The (0001) face of hcp cobalt (9.9 Å slab) was studied in SevenNet-l3i5 (machine-learned potential), where its surface formation energy equals 1.9 J m-2. In experiments on Co (β (HCP), P63/mmc), the mean surface energy is 2.1 J/m².
A sheet of PtS2 (platinum disulfide) (space group P-3m1, no. 164) (2 monolayers) was studied in optB88-vdW, where its computed band gap equals 0.8 eV. In the lab, PtS2 (1T layered, P-3m1) shows a band gap of 1.03 eV (few layers, film, 3.8 nm, 77 K, STS).
The (110) surface of NbMo (space group Pm-3m) (6.8 Å film) was studied in GGA-PBE, where its DOS within ~0.2 eV of EF equals 1.179 states/eV per atom.
TaNbC2 (space group R-3m, no. 166) was studied in rSCAN, where its DOS within ~0.4 eV of EF equals 0.324 states/eV per atom.
The (11-20) surface of NiCuAl3 (space group P-3m1) (8.1 Å film) was studied in r²SCAN, where its nearest-neighbor distance averaged over all atoms equals 2.407 Å, its vertical distance between the film's topmost and bottommost nuclei equals 6.390 Å and its shortest interatomic distance equals 2.376 Å.
Within PBE0@PBE, a neutral Se vacancy (next to 3 In) in InGaSe2 (space group R3m) (under -1.6% of biaxial strain in the (0001) plane (on the ordered crystal's own axes), 28-atom cell) is found to have a computed largest energy gap near the Fermi level of 2.108 eV and a computed energy gap between occupied and unoccupied states of 2.108 eV.
A neutral vacancy on the Si sublattice in β-silicon nitride (28-atom supercell, Si-rich conditions) was studied in revTPSS (remark: doubtful: it includes the strain energy of another functional's geometry), where its ΔEf equals 11.5 eV.
The (11-20) face of AgCuAl3 (space group P3m1, no. 156) (6.3 Å slab) was studied in LDA, where its DOS within ~0.2 eV of EF equals 0.277 states/eV per atom.
Bi substituting for Ge (4-fold site) in Ge5SiN8 (space group R-3m) (1 in 10) was studied in SCAN (remark: doubtful: it includes the strain energy of another functional's geometry), where its substitution energy E_sub equals 4.7 eV.
Within LDA, a P-on-S substitution (site 1 of 3) in Zr2S3Te (space group P3m1, no. 156) (with 16.7% phosphorus and +3% equibiaxial strain parallel to (0001) in the ordered crystal's frame) is found to have a DOS within ~0.4 eV of EF of 0.533 states/eV per atom.
Be (space group P63/mmc) was studied in GGA-PBEsol, where its mean atomic volume equals 8 Å3/atom. When it is measured, the volume is 8.11 Å³/atom (diffraction).
Within GGA-PBE, the (10-11) face of Li2AgGe (space group R-3m, no. 166) (7.7 Å slab) is found to have a nearest-neighbor distance averaged over all atoms of 2.616 Å, a vertical distance between the film's topmost and bottommost nuclei of 8.017 Å and a shortest interatomic distance of 2.570 Å.